First-principles data

trigonal B₃P₂Bi in P3m1, no. 156 | HISS | cell volume per atom 14 Å³/atom
orthorhombic AlV₅ in Cmmm, no. 65 | SevenNet-l3i5 (machine-learned potential) | cell volume per atom 14 Å³/atom
tetragonal BiEr₂S₂ in I4/mmm, no. 139 | r²SCAN (remark: doubtful) | cell volume per atom 28 Å³/atom
tetragonal GaIn₂AsSb₂ in I-4m2, no. 119 | PBE0 | cell volume per atom 31 Å³/atom
triclinic In₂YCsI₄Br₂ in P1, no. 1 | PBEsol | cell volume per atom 44 Å³/atom
monoclinic Mo₂TaN in C2/m, no. 12 | vdW-DF3-opt1 | cell volume per atom 13 Å³/atom
orthorhombic In₄PAsSb₂ in Pmm2, no. 25, under 6 GPa pressure | r2SCANh | cell volume per atom 28 Å³/atom
orthorhombic TiHfCo₄Si₄ in Cmmm, no. 65 | PBEsol | cell volume per atom 13 Å³/atom
TiV2Ga3 in Cmmm | MS-PBEl | cell volume per atom 14 Å³/atom
monoclinic GeTiO₄ in Cc, no. 9 | PBEsol | cell volume per atom 21 Å³/atom
triclinic AgInAu₂Sr₂ in P1, no. 1 | HISS | cell volume per atom 26 Å³/atom
orthorhombic BiZnI in Cmcm, no. 63 | vdW-DF3-opt2 | cell volume per atom 36 Å³/atom
monoclinic Fe₅Mo in C2/m, no. 12 | PET-OMat-S (machine-learned potential) | cell volume per atom 12 Å³/atom
tetragonal InHg₂AgSe₄ in I-42m, no. 121 | MS0 | cell volume per atom 29 Å³/atom
orthorhombic Cu₂TaTi in Pmmm, no. 47 | PBEsol | cell volume per atom 14 Å³/atom
Ti3RuZn4 in P4/mmm | r²SCAN | cell volume per atom 15 Å³/atom
tetragonal Cu₃Si in I4/mmm, no. 139 | r²SCAN | cell volume per atom 12 Å³/atom
MgCdSi2As4 in I-4 | mBEEF | cell volume per atom 24 Å³/atom
monoclinic Cu₂SbPS₈ in C2, no. 5 | vdW-DF3-opt2 | cell volume per atom 24 Å³/atom
tetragonal Au₃PdZr₂ in P4mm, no. 99 | r2SCAN+SOC | cell volume per atom 18 Å³/atom
rhombohedral BiFeLa₃ in R3m, no. 160, +1% equibiaxial strain in (0001) | LDA | cell volume per atom 28 Å³/atom
hexagonal FeS in P6₃/mmc, no. 194 | SCAN+rVV10 | cell volume per atom 12 Å³/atom; vs observed: FeS (P-62c): volume 15.11 Å³/atom (diffraction)
FeNiSi8 in Cmmm | SevenNet-0 (machine-learned potential) | cell volume per atom 14 Å³/atom
rhombohedral Sn₄CuPd₂ in R-3m, no. 166, under 3 GPa pressure | r2SCAN+SOC | cell volume per atom 20 Å³/atom